{"compound": "Re2Al", "space_group": "I4/mmm", "method": "r2SCANh", "lattice constant a [Å]": 2.990, "lattice constant c [Å]": 9.472, "lab value": "a = 2.98, c = 9.58 Å (powder)"}
{"compound": "alpha-cobalt(II) iodide", "method": "MS2", "formation energy [eV per atom]": -0.21, "lab value": "formation enthalpy = -85.8 kJ/mol (hexagonal, 298 K)"}
{"compound": "lithium iodate", "space_group": "P63", "system": "r2SCAN-optimized structure", "method": "r2SCAN with independent particles and G0W0's gap, where absorption reaches 1 per μm", "remark": "by direct transitions alone, 0.13 eV above the indirect gap", "computed optical gap [eV]": 6.40, "lab value": "band gap = 4.43 eV (experimental indirect gap at room temperature)"}
{"compound": "C14 Laves phase HfMn2", "method": "vdW-DF2", "volume [Å³ per atom]": 14.8, "lab value": "volume = 14.79 Å³/atom (diffraction)"}
{"compound": "β-SrCN2", "space_group": "R-3m", "method": "PBE+D3", "formation energy [eV per atom]": -0.90, "lab value": "SrCN2 (phase not stated): formation enthalpy = -72.5 kcal/mol (298 K)"}
{"compound": "zirconium silicon sulfide", "space_group": "P4/nmm", "method": "vdW-DF-cx", "formation energy [eV per atom]": -1.35}
{"compound": "orthoferrite YbFeO3", "space_group": "Pnma", "method": "r2SCAN+D3", "computed band gap [eV]": 0.18, "lab value": "optical gap = 2.1 eV (orthorhombic)"}
{"compound": "SrBi2O6", "space_group": "P-31m", "system": "on the r2SCAN structure", "method": "LC-ωPBE", "computed least direct gap [eV]": 8.08}
{"compound": "orthorhombic chromium arsenide", "method": "OFR2", "remark": "in its own antiferromagnetic order", "magnetic moment [μB per atom]": 0.00, "lab value": "CrAs (zincblende, F-43m): saturation moment per atom = 1.5 μB (film, 300 K, epitaxial on GaAs(001), field in plane, SQUID magnetometry)"}
{"compound": "RbTiO(PO4)", "space_group": "Pna21", "method": "MS2", "bulk modulus [GPa]": 89}
{"compound": "beta-K2SO4-type barium orthosilicate", "system": "r2SCAN-optimized structure", "method": "PBE0", "computed band gap [eV]": 7.17}
{"compound": "thallium bismuth sulfide", "space_group": "R-3m", "method": "r2SCAN0", "volume [Å³ per atom]": 27.1, "lab value": "volume = 26.59 Å³/atom (295 K, diffraction)"}
{"compound": "calcium iridate", "space_group": "Cmcm", "method": "HSE", "lattice constant a [Å]": 3.162, "lattice constant b [Å]": 9.846, "lattice constant c [Å]": 7.232, "lab value": "a = 3.145, b = 9.864, c = 7.298 Å (295 K, synchrotron powder X-ray diffraction, on the paper's own axes)"}
{"compound": "Ca12Al14O33", "space_group": "I-4", "method": "PBE+D3", "formation energy [eV per atom]": -3.07, "lab value": "Ca12Al14O33 (I-43d): formation enthalpy = -19430 kJ/mol (298 K)"}
{"compound": "zinc-blende GaN", "space_group": "F-43m", "method": "vdW-DF-cx", "TO phonon at Γ [cm⁻¹]": 534, "lab value": "zone-centre TO phonon = 555 cm⁻¹ (zincblende, 298 K, Raman)"}
{"compound": "CdSc2S4", "space_group": "Fd-3m", "method": "rVV10", "computed band gap [eV]": 0.93, "lab value": "optical gap = 2.3 eV (spinel, optical absorption)"}
{"compound": "chalcopyrite cadmium germanium phosphide", "system": "r2SCAN-optimized structure", "method": "DD-r2SCANH with spin-orbit coupling", "computed band gap [eV]": 1.70, "lab value": "band gap = 1.8 eV (chalcopyrite, 298 K)"}
{"compound": "brownmillerite-type dicalcium ferrite", "method": "PBE0", "bulk modulus [GPa]": 138}
{"compound": "zinc-blende GaP", "space_group": "F-43m", "method": "LDA", "formation energy [eV per atom]": -0.41, "lab value": "formation enthalpy = -24.9 kcal/mol (sphalerite, 298 K, from cell with black phosphorus, emf)"}
{"compound": "sulvanite copper niobium sulfide", "space_group": "P-43m", "method": "revPBE", "formation energy [eV per atom]": -0.59}
{"compound": "orpiment (arsenic trisulfide)", "method": "r2SCAN+rVV10", "lattice constant a [Å]": 4.280, "lattice constant b [Å]": 9.634, "lattice constant c [Å]": 12.196, "cell angle β [degrees]": 110.06, "lab value": "a = 4.263, b = 9.606, c = 12.184 Å (monoclinic alpha (orpiment), 300 K, P21/c setting, synchrotron powder XRD, on the paper's own axes)"}
{"compound": "zinc bromide", "space_group": "I41/acd", "method": "PET-OMat (a learned potential that was trained on PBE), at its own relaxed structure and not DFT's", "formation energy [eV per atom]": -0.92, "lab value": "formation enthalpy = -76 kcal/mol"}
{"compound": "ytterbium titanate", "space_group": "Fd-3m", "method": "LDA", "elastic constant C33 [GPa]": 356, "elastic constant C44 [GPa]": 101, "elastic constant C66 [GPa]": 101}
{"compound": "InNbO4", "space_group": "P2/c", "method": "AM05", "elastic constant C33 [GPa]": 275, "elastic constant C44 [GPa]": 66.6, "elastic constant C66 [GPa]": 53.1}